* SiGe (Imm2), (110) surface, 10.3 Å film, hydrogen-capped: r²SCAN ionization energy 4.6 eV
* orthorhombic PbSn₃O₈ (Cmmm, No. 65): r2SCAN+rVV10 mean atomic volume 12 Å³ per atom
* InP (I-4m2): WC calculated electronic band gap 0.3 eV [experiment: InP (zinc blende, F-43m): band gap 1.34 eV (300 K)]
* MgZr (R-3m): PET-OMat-S (machine-learned potential) heat of formation 0.1 eV/atom
* monoclinic GaTe (C2/m), sheet, 2 layers: HSE06@PBE ionization energy 5.3 eV [experiment: GaTe (C2/m): ionisation energy 4.95 eV]
* SiSn (R3m), P substituting for Si (next to 4 Sn), 6.25% P: PBE density of states N(E) averaged over approximately EF ± 0.4 eV 0.191 states/eV per atom
* monoclinic ScAl₂In₃N₆ (C2/m, No. 12): PBEsol heat of formation -0.6 eV/atom
* tetragonal ZrCuSiAs (P4/nmm, No. 129), Zr-site Hf (HfZr), 1 in 8: PBE ΔE_sub 0.4 eV
* ordered PtGe₀.₅Si₀.₅, (001) surface slab, about 7 Å thick (on the ordered crystal's own axes): AM05 density of states N(E) averaged over approximately EF ± 0.2 eV 0.358 states/eV per atom
* beta-Sn₃N₄ (0001) surface, 8.6 Å film: HSE06 electron affinity 5.3 eV
* rhombohedral LiSbO₃ (R3̄, No. 148): r²SCAN cell parameter a 5.211 Å, unit-cell edge length c 14.44 Å, theoretical density 5.186 g/cm3, mean NN distance 1.994 Å, minimum atomic pair distance r_min 1.978 Å [experiment: c = 14.57 Å (powder)]
* MnSe, (001) film, about 8 Å thick, with Zn for the outermost Mn: PBEsol mean NN distance 2.594 Å, out-of-plane distance between the outermost atoms 5.327 Å, minimum distance d_min from a substitution site to any atom in the rest of the slab 2.568 Å
* tetragonal Si₂CGe (P4̄m2, No. 115): PBE density of states N(E) averaged over approximately EF ± 0.4 eV 0.189 states/eV per atom
* tetragonal NaLiLa₂Ti₄O₁₂ (I4/mmm, No. 139): MACE-MPA-0 (machine-learned potential) (remark: doubtful: the cell and its end members may not have kept one structure) NaLaTi₂O₆–LiLaTi₂O₆ mixing energy (P4/mmm endmembers as reference) -0.686 meV/atom
* monoclinic WMoS₃Se (Cm, No. 8), 2D slab, 1 layer: r2SCAN+D3(BJ) (remark: doubtful) ionization energy 6.1 eV
* vacancy-ordered double perovskite Cs₂SnI₆, Sn-site Ge (GeSn), 1 in 4: HSE06 calculated widest DOS gap near the Fermi level EF 2.388 eV, calculated occupied-unoccupied gap 0.835 eV
* trigonal PbSnSe₃ (P3m1, No. 156): rev-vdW-DF2 heat of formation -0.4 eV/atom
* WS2 (P63/mmc), sheet, 2 layers: rev-vdW-DF2 ionization energy 5.5 eV [experiment: WS2 (R3m): ionisation energy 5.74 eV (film, 1 layer)]
* Sc4InN5 (R-3m): LDA cell parameter a 3.173 Å, unit-cell edge length c 38.51 Å, theoretical density 5.411 g/cm3, mean NN distance 2.226 Å, average distance between In and its 6 nearest neighbours 2.283 Å
* monoclinic ordered W₀.₅Mo₀.₅Se₂ (C2/m, No. 12): PBE+D3(BJ) heat of formation -0.6 eV/atom
* shandite-type Ni₃Sn₂S₂ (R3̄m, No. 166): PBE (remark: doubtful: it includes the strain energy of another functional's geometry) heat of formation -0.4 eV/atom
* orthorhombic WGeSi (010) surface (Cmcm, No. 63), 12.1 Å film: PBEsol (remark: doubtful: it includes the strain energy of another functional's geometry) surface energy σ 2.2 J/m²
* Ta2AsP (Imm2), (100) surface, 6.7 Å film: r²SCAN (remark: doubtful: it includes the strain energy of another functional's geometry) surface energy σ 2.5 J/m²
* rhombohedral Li₂CuAlAs₂ (112̄0) surface (R3m, No. 160), 6.2 Å film: PBE (remark: doubtful: it includes the strain energy of another functional's geometry) surface energy σ 0.5 J/m²
* monoclinic AlGaO3 (C2/m), (100) surface, 20.9 Å film: PBE mean NN distance 1.847 Å, film thickness (nucleus to nucleus) 19.99 Å, minimum atomic pair distance r_min 1.778 Å
* cubic Ni₂MnIn (110) surface (Fm3̄m, No. 225), 8.6 Å film: PBE vacuum work function 4.5 eV
* orthorhombic Mg₅Zn₂Se₇ (Immm, No. 71): HSE06 calculated electronic band gap 1.0 eV
* rhombohedral Al₃NO₃ (R3̄m, No. 166), N-site C (CN), 1 in 4: LDA (remark: doubtful: it includes the strain energy of another functional's geometry) ΔE_sub 6.1 eV
* orthorhombic PtPdSi₂ (100) surface (Pmn2₁, No. 31), 3.5 Å film: PBEsol mean NN distance 2.406 Å, film thickness (nucleus to nucleus) 2.541 Å, minimum atomic pair distance r_min 2.406 Å
* MoSSe, 2D slab: PBEsol electron affinity 4.0 eV
* NaCl-type LuN (110) surface, 10.1 Å film: HSE06+D3(BJ) ionization energy 3.7 eV
* orthorhombic HfTiC (010) surface (Cmmm, No. 65), 7.6 Å film: r²SCAN vacuum work function 3.5 eV